DFT results

Co2Pt5Zr (I4/mmm, no. 139), ISPIN = 1 / HSE06 / V/N 14.5 Å3/atom
SiI3At (Pmn21), at 4 GPa / r²SCAN+D3(BJ) / V/N 34.5 Å3/atom
Sc3Zn5 (Cmmm, no. 65) / PET-OMAD-S (machine-learned potential) / V/N 16.9 Å3/atom
As2BaMn2 (I4/mmm, no. 139), ε_biax = +2% in the (100) plane / GGA-PBEsol / V/N 21.5 Å3/atom
Cu2GaTe4Zn (I-4, no. 82), uniaxial strain ε = +1% along [100] / GGA-PBEsol / V/N 26.4 Å3/atom
Cl3CsV (P6_3/mmc, no. 194) / MACE-MPA-0 (machine-learned potential) / V/N 28.0 Å3/atom [experiment: volume = 27.28 Å³/atom (diffraction)]
La2Pd2Tl (P4/mbm, no. 127) / MACE-MPA-0 (machine-learned potential) / V/N 25.5 Å3/atom
Sn2PbCdSe4 (Cmmm) / PET-OMat-S (machine-learned potential) / V/N 27.3 Å3/atom
CsPo (F-43m, no. 216) / r²SCAN / V/N 88.5 Å3/atom
HfS6Zr2 (P-3m1, no. 164) / GGA-PBEsol / V/N 18.3 Å3/atom
Y3Sc3Al2N8 (R3m) / HSE06 / V/N 11.7 Å3/atom
C30H32N2O2 (P-1, no. 2), external pressure of 2 GPa / r²SCAN+D3(BJ) / V/N 7.6 Å3/atom [experiment: C30H32N2O2 (P-1) at ambient pressure: volume = 9.14 Å³/atom (293 K, diffraction)]
SnGeSe4 (P-42c) / LDA (remark: doubtful: it relaxed to a cell whose proportions differ from the given one's by over 8%) / V/N 26.6 Å3/atom
SSe2Sn2TeZn2 (P3m1, no. 156), external pressure of 6 GPa / rev-vdW-DF2 / V/N 24.1 Å3/atom
Ti5Ta (P-62m), +1.2% uniaxial strain along [0001] / r²SCAN / V/N 17.6 Å3/atom
C40 NbSi2 (P6_222, no. 180), ε_biax = -1.5% in the (10-10) plane / PET-OMat-S (machine-learned potential) / V/N 14.5 Å3/atom [experiment: unstrained NbSi2 (P6222): volume = 14.60 Å³/atom (diffraction)]
CrFeTa2 (P4_2/mmc, no. 131) / r²SCAN / V/N 14.5 Å3/atom
HfMo2Si4Ti (Pmm2, no. 25), external pressure of 1.5 GPa / PET-OMat-S (machine-learned potential) / V/N 15.4 Å3/atom
Cd2SeTe (P4/nmm, no. 129) / rev-vdW-DF2 / V/N 25.8 Å3/atom
BSn3Zr5 (P6_3/mcm, no. 193), uniaxial strain ε = +1% along [1-100] / PET-OMat-S (machine-learned potential) / V/N 20.7 Å3/atom
NbPt3 (I4/mmm), -1.2% biaxial strain in the (001) plane / r²SCAN / V/N 15.5 Å3/atom [experiment: unstrained NbPt3 (P21/m): volume = 15.35 Å³/atom (diffraction)]
pyrochlore O7V2Y2, ε_biax = +1.5% in the (111) plane / r²SCAN / V/N 11.6 Å3/atom
CoPt3Ni2Si3 (Imm2), +1.5% uniaxial strain along [001] / GGA-PBEsol / V/N 13.2 Å3/atom
InGaAlTe3 (Cm), +0.8% biaxial strain in the (001) plane / HSE06+D3 / V/N 33.3 Å3/atom